Calculated properties

## La3AgSnSe7 [P63], I substituting for Se (site 2 of 3), 1 in 14
r2SCAN meta-GGA results
remark: doubtful: the moment doesn't fit the electron count, so bands are partly filled on this k-mesh
calculated largest gap near EF: 0.805 eV
calculated energy separation between the highest filled and lowest empty states: 0.000 eV

## alpha-Si3N4 [P31c], Se substituting for Si (site 1 of 2), 1 in 12
HSE06 hybrid DFT results
calculated largest gap near EF: 3.650 eV
calculated energy separation between the highest filled and lowest empty states: 3.650 eV
measured: undoped Si3N4 (P31c): optical gap = 5.6 eV (powder, diffuse reflectance edge)

## LaYCu2O2Te2 [P4mm], neutral Cu-on-Y antisite, 32-atom cell
DFT (PBEsol) results
calculated largest gap near EF: 1.364 eV
calculated energy separation between the highest filled and lowest empty states: 0.000 eV

## Zn₃Cd₂S₂Te₃ [Cm], Ga_Cd defect (next to 4 Te), 1 out of 6
HSE12s results
calculated largest gap near EF: 1.028 eV
calculated energy separation between the highest filled and lowest empty states: 0.000 eV

## CdScCsCl₆ [P312], neutral Cdᵢ defect, supercell of 27 atoms
HSE06 hybrid DFT results
calculated largest gap near EF: 2.609 eV
calculated energy separation between the highest filled and lowest empty states: 2.433 eV

## YGd₃O₆ [R3̄], Pb_Y defect (site 2 of 2), 1 out of 4
HSE06 hybrid DFT results
calculated largest gap near EF: 2.733 eV
calculated energy separation between the highest filled and lowest empty states: 1.094 eV
M_tot per cell: 85 Bohr magnetons
maximum local spin moment: 6.923 Bohr magnetons

## AgNa₂SbBr₆ [R3]
DD-RSH-CAM results
calculated largest gap near EF: 3.695 eV
calculated energy separation between the highest filled and lowest empty states: 3.695 eV

## AlGa₂N₃ [P31m], neutral V_Ga defect (site 2 of 2), supercell of 36 atoms
DD-r2SCANH results
calculated largest gap near EF: 1.740 eV
calculated energy separation between the highest filled and lowest empty states: 1.259 eV
M_tot per cell: 3 Bohr magnetons
maximum local spin moment: 0.626 Bohr magnetons
measured: AlGa2N3 (alloy, P63mc): band gap = 4.09 eV (film, photoluminescence peak)

## Bi₂GdO₄Cl [P4/mmm]
HSE06 hybrid DFT results
calculated largest gap near EF: 2.315 eV
calculated energy separation between the highest filled and lowest empty states: 2.315 eV
maximum local spin moment: 6.841 Bohr magnetons
measured: band gap = 2.34 eV (powder, diffuse reflectance)

## AlIn₂ScO₆ [R3], neutral In_Al defect, supercell of 40 atoms
DFT (PBEsol) results
calculated largest gap near EF: 2.769 eV
calculated energy separation between the highest filled and lowest empty states: 2.769 eV

## AgCd2InS4 [Cm], Sb substituting for Cd (site 2 of 2), 1 in 8
r2SCAN meta-GGA results
calculated largest gap near EF: 0.910 eV
calculated energy separation between the highest filled and lowest empty states: 0.000 eV

## LaCsTe₂ [R3̄m]
HSE06 hybrid DFT results
calculated largest gap near EF: 2.385 eV
calculated energy separation between the highest filled and lowest empty states: 2.385 eV

## NpNa₅O₆ [C2/m], neutral Np_Na defect (site 2 of 3), supercell of 36 atoms
PBE0-1/3 results
remark: doubtful
calculated largest gap near EF: 3.103 eV

## tetragonal perovskite strontium hafnium oxide, W_Hf defect, 1 out of 6
HSE06 hybrid DFT results
calculated largest gap near EF: 3.111 eV
calculated energy separation between the highest filled and lowest empty states: 0.602 eV
M_tot per cell: 2 Bohr magnetons
maximum local spin moment: 1.463 Bohr magnetons
measured: undoped SrHfO3 (cubic perovskite, Pm-3m): band gap = 6.1 eV

## Pt2CuS4 [P-1], Te substituting for S (next to 2 Cu and 2 Pt), 1 in 24
HSE12+SOC results
calculated largest gap near EF: 1.263 eV
calculated energy separation between the highest filled and lowest empty states: 1.263 eV

## K₄Cu₂SbBi [Amm2], Zn_Cu defect, 1 out of 8
HSE06 hybrid DFT results
calculated largest gap near EF: 0.877 eV
calculated energy separation between the highest filled and lowest empty states: 0.000 eV